{"compound": "hexagonal Gd2O3", "space_group": "P-3m1", "system": "-3.6% biaxial strain in the (10-10) plane", "method": "DFT-r2SCAN", "atomic volume [Å3/atom]": 13.8, "observed": "unstrained Gd2O3 (Ia-3): volume 15.70 Å³/atom (diffraction)"}
{"compound": "tetragonal Ti₂Ni₃Al", "space_group": "No. 123", "method": "MS-PBEl", "atomic volume [Å3/atom]": 12.9}
{"compound": "rhombohedral AuAgCl₆", "space_group": "No. 148", "method": "WC", "atomic volume [Å3/atom]": 22.1}
{"compound": "monoclinic PbCdSn₂Se₄", "space_group": "No. 10", "method": "DFT-HSE06", "atomic volume [Å3/atom]": 26.7}